Benchmark for C10HgMn2O10 (P-1)

Volume. Calculations give 15.69 Å³/atom with optPBE-vdW, 15.28 Å³/atom with rVV10, 14.73 Å³/atom with r2SCAN+rVV10 and 13.94 Å³/atom with vdW-DF-C09. In the lab it is 16.19 Å³/atom (diffraction).